r²SCAN shifted to the HSE06 gap run on NaPbCuO4 (sodium lead copper oxide) (Imma) finished: static refractive index n(0) = 2.26, high-frequency dielectric constant = 5.09, real refractive index (589 nm) = 2.64, long-wavelength birefringence = 0.547, optical anisotropy Δn (589 nm) = 0.578, photon energy at which the direct absorption coefficient reaches 1 μm⁻¹ = 2.07 eV
r²SCAN+rVV10 shifted to the HSE06 gap run on Na2CaNpCl8 (sodium calcium neptunium chloride) (P2/m) finished: static refractive index n(0) = 1.71, high-frequency dielectric constant = 2.93, real refractive index (589 nm) = 1.74, long-wavelength birefringence = 0.043, optical anisotropy Δn (589 nm) = 0.045, Abbe's number = 27
r²SCAN shifted to the HSE06 gap run on HO3SeTl (P-1) finished: static refractive index n(0) = 1.97, high-frequency dielectric constant = 3.87, real refractive index (589 nm) = 2.02, long-wavelength birefringence = 0.094, optical anisotropy Δn (589 nm) = 0.097, Abbe's number = 25
r²SCAN+rVV10 shifted to the HSE06 gap run on H3S2 (P1) finished: static refractive index n(0) = 1.84, high-frequency dielectric constant = 3.37, real refractive index (589 nm) = 1.88, long-wavelength birefringence = 0.225, optical anisotropy Δn (589 nm) = 0.259, Abbe's number = 28
r²SCAN shifted to the HSE06 gap run on Mg6S5Se (C2/m) finished: static refractive index n(0) = 2.26, high-frequency dielectric constant = 5.12, real refractive index (589 nm) = 2.34, long-wavelength birefringence = 0.000, optical anisotropy Δn (589 nm) = 0.000, Abbe's number = 24
r²SCAN+rVV10 shifted to the HSE06 gap run on AlISe (Pca2_1) finished: static refractive index n(0) = 2.16, high-frequency dielectric constant = 4.66, real refractive index (589 nm) = 2.25, long-wavelength birefringence = 0.082, optical anisotropy Δn (589 nm) = 0.095, Abbe's number = 17
r²SCAN+rVV10 shifted to the HSE06 gap run on BrCs2I5Pa (I4mm) finished: static refractive index n(0) = 1.85, high-frequency dielectric constant = 3.42, real refractive index (589 nm) = 1.89, long-wavelength birefringence = 0.016, optical anisotropy Δn (589 nm) = 0.018, Abbe's number = 30
r²SCAN shifted to the HSE06 gap with spin–orbit coupling run on K2PtC2 (potassium platinum carbide) (P-3m1) finished: static refractive index n(0) = 2.62, high-frequency dielectric constant = 6.86, real refractive index (589 nm) = 2.95, long-wavelength birefringence = 1.658, optical anisotropy Δn (589 nm) = 2.315, photon energy at which the direct absorption coefficient reaches 1 μm⁻¹ = 1.37 eV
r²SCAN shifted to the HSE06 gap with spin–orbit coupling run on Te (P63mc) finished: static refractive index n(0) = 7.06, high-frequency dielectric constant = 49.8, real refractive index (589 nm) = 4.04, long-wavelength birefringence = 0.534, optical anisotropy Δn (589 nm) = 1.204, photon energy at which the direct absorption coefficient reaches 1 μm⁻¹ = 0.36 eV; vs expt.: Te (P3121): electronic permittivity 23 (in the basal plane), size of the birefringence 1.45 (single crystal); Te (trigonal, P3121): refractive index 4.8 (polycrystal, extrapolated to infinite wavelength)
r²SCAN+U+rVV10 shifted to the HSE06 gap run on Rb2CuCoBr6 (P-1) finished: static refractive index n(0) = 2.20, high-frequency dielectric constant = 4.82, real refractive index (589 nm) = 2.48, long-wavelength birefringence = 0.291, optical anisotropy Δn (589 nm) = 0.351, photon energy at which the direct absorption coefficient reaches 1 μm⁻¹ = 1.76 eV
r²SCAN+U shifted to the HSE06 gap run on FeO10P2Ti2 (P2_1/c) finished: static refractive index n(0) = 1.95, high-frequency dielectric constant = 3.81, real refractive index (589 nm) = 2.02, long-wavelength birefringence = 0.196, optical anisotropy Δn (589 nm) = 0.222, photon energy at which the direct absorption coefficient reaches 1 μm⁻¹ = 2.72 eV
r²SCAN+U shifted to the HSE06 gap run on FeAuF6 (R-3) finished: static refractive index n(0) = 1.84, high-frequency dielectric constant = 3.38, real refractive index (589 nm) = 1.92, long-wavelength birefringence = 0.047, optical anisotropy Δn (589 nm) = 0.057, Abbe's number = 13